First-principles data

Q: What does r2SCAN+rVV10 give for monoclinic nickel thiocyanate (space group C2/m) (remark: without LO-TO splitting)?
A: The highest phonon wavenumber at q = 0 (without LO–TO splitting) is 2189 1/cm.

Q: What does DFT (r2SCAN) give for monoclinic GdMoN3 (space group C2/c) (remark: without LO-TO splitting)?
A: The highest phonon wavenumber at q = 0 (without LO–TO splitting) is 985 1/cm.

Q: What does r2SCAN+U give for monoclinic MoO5SiSr (space group C2/c) (remark: without LO-TO splitting)?
A: The highest phonon wavenumber at q = 0 (without LO–TO splitting) is 900 1/cm.

Q: What does DFT (r2SCAN) give for hexagonal Ba4O9Sb2 (space group P63/m) (remark: without LO-TO splitting)?
A: The highest phonon wavenumber at q = 0 (without LO–TO splitting) is 728 1/cm.

Q: What does DFT (r2SCAN) give for monoclinic NbO6Sr3 (space group P21/c) (remark: has imaginary modes; without LO-TO splitting)?
A: The highest phonon wavenumber at q = 0 (without LO–TO splitting) is 715 1/cm.

Q: What does r2SCAN+U give for monoclinic Cl2CoO6Se2Sr2 (space group P21/c) (remark: without LO-TO splitting)?
A: The highest phonon wavenumber at q = 0 (without LO–TO splitting) is 842 1/cm.

Task: estimate the r2SCAN+U result for KUSi2O7 (space group P4/mbm) (remark: without LO-TO splitting).
Answer: highest phonon wavenumber at q = 0 (without LO–TO splitting) 1172 1/cm

Task: estimate the r2SCAN+U result for CoMgO4Si olivine (remark: without LO-TO splitting).
Answer: highest phonon wavenumber at q = 0 (without LO–TO splitting) 984 1/cm

Task: estimate the DFT (r2SCAN) result for tetragonal InPt2SbTi2 (space group I-42d) (remark: without LO-TO splitting).
Answer: highest phonon wavenumber at q = 0 (without LO–TO splitting) 263 1/cm

Q: What does DFT (r2SCAN) give for Nb2BN (space group Cmcm) (remark: without LO-TO splitting)?
A: The highest phonon wavenumber at q = 0 (without LO–TO splitting) is 710 1/cm.

Task: estimate the DFT (r2SCAN) result for orthorhombic iron diarsenide (space group Pnnm) (remark: without LO-TO splitting).
Answer: highest phonon wavenumber at q = 0 (without LO–TO splitting) 338 1/cm

Task: estimate the r2SCAN+U result for monoclinic Ca2FeO6Pd (space group C2/m) (remark: has imaginary modes; without LO-TO splitting).
Answer: highest phonon wavenumber at q = 0 (without LO–TO splitting) 601 1/cm

Q: What does DFT (r2SCAN) give for monoclinic B3Li5Na4O9 (space group C2/c) (remark: without LO-TO splitting)?
A: The highest phonon wavenumber at q = 0 (without LO–TO splitting) is 1346 1/cm.

Q: What does r2SCAN+rVV10 give for struvite-type RbMgAsO4·6H2O (remark: has imaginary modes; without LO-TO splitting)?
A: The highest phonon wavenumber at q = 0 (without LO–TO splitting) is 3548 1/cm.

Task: estimate the r2SCAN+U result for monoclinic CoO6Sr3Zn (space group C2/c) (remark: without LO-TO splitting).
Answer: highest phonon wavenumber at q = 0 (without LO–TO splitting) 606 1/cm

Q: What does r2SCAN+rVV10 give for tetragonal Bi2OS2 (space group P4/nmm) (remark: without LO-TO splitting)?
A: The highest phonon wavenumber at q = 0 (without LO–TO splitting) is 483 1/cm.

Q: What does DFT (r2SCAN) give for cubic NNb4Ni2 (space group Fd-3m) (remark: without LO-TO splitting)?
A: The highest phonon wavenumber at q = 0 (without LO–TO splitting) is 588 1/cm.

Task: estimate the DFT (r2SCAN) result for monoclinic Lu11O24Y5 (space group C2) (remark: without LO-TO splitting).
Answer: highest phonon wavenumber at q = 0 (without LO–TO splitting) 607 1/cm

Task: estimate the r2SCAN+rVV10 result for FeCH3PO3·H2O (space group P21) (remark: without LO-TO splitting).
Answer: highest phonon wavenumber at q = 0 (without LO–TO splitting) 3648 1/cm

Q: What does DFT (r2SCAN) give for Ba3Sc2O6 (space group I4/mmm) (remark: without LO-TO splitting)?
A: The highest phonon wavenumber at q = 0 (without LO–TO splitting) is 636 1/cm.

Task: estimate the DFT (r2SCAN) result for monoclinic Na2O8Si3Zn (space group P21) (remark: without LO-TO splitting).
Answer: highest phonon wavenumber at q = 0 (without LO–TO splitting) 1093 1/cm

Q: What does DFT (r2SCAN) give for monoclinic barium indate (space group C2/m) (remark: without LO-TO splitting)?
A: The highest phonon wavenumber at q = 0 (without LO–TO splitting) is 586 1/cm.

Q: What does DFT (r2SCAN) give for LiCl (space group P63mc) (remark: without LO-TO splitting)?
A: The highest phonon wavenumber at q = 0 (without LO–TO splitting) is 375 1/cm.
Experimentally, LiCl (Fm-3m) has a highest zone-centre phonon of 201 cm⁻¹ (film, far-infrared transmission).

Task: estimate the r2SCAN+U result for triclinic GaMgMn2O6 (space group P1) (remark: without LO-TO splitting).
Answer: highest phonon wavenumber at q = 0 (without LO–TO splitting) 645 1/cm

Task: estimate the r2SCAN+rVV10 result for monoclinic CaCuMnTe3 (space group P21/m) (remark: without LO-TO splitting).
Answer: highest phonon wavenumber at q = 0 (without LO–TO splitting) 189 1/cm

Task: estimate the DFT (r2SCAN) result for cubic ReSTe (space group F-43m) (remark: without LO-TO splitting).
Answer: highest phonon wavenumber at q = 0 (without LO–TO splitting) 449 1/cm

Task: estimate the DFT (r2SCAN) result for orthorhombic NNa5O4W (space group Cmc21) (remark: without LO-TO splitting).
Answer: highest phonon wavenumber at q = 0 (without LO–TO splitting) 935 1/cm

Task: estimate the DFT (r2SCAN) result for cubic Al3GdO8Pb2 (space group Pn-3m) (remark: has imaginary modes; without LO-TO splitting).
Answer: highest phonon wavenumber at q = 0 (without LO–TO splitting) 992 1/cm

Q: What does DFT (r2SCAN) give for trigonal CrLiS2 (space group P-3m1) (remark: without LO-TO splitting)?
A: The highest phonon wavenumber at q = 0 (without LO–TO splitting) is 382 1/cm.

Task: estimate the DFT (r2SCAN) result for trigonal Ba3O9Sn2Zr (space group P-3m1) (remark: without LO-TO splitting).
Answer: highest phonon wavenumber at q = 0 (without LO–TO splitting) 775 1/cm

Q: What does r2SCAN+rVV10 give for C12H22N2O2S2 (space group P-1) (remark: without LO-TO splitting)?
A: The highest phonon wavenumber at q = 0 (without LO–TO splitting) is 3147 1/cm.

Q: What does r2SCAN+U give for monoclinic Fe2O14P4Pd (space group P21/c) (remark: without LO-TO splitting)?
A: The highest phonon wavenumber at q = 0 (without LO–TO splitting) is 1304 1/cm.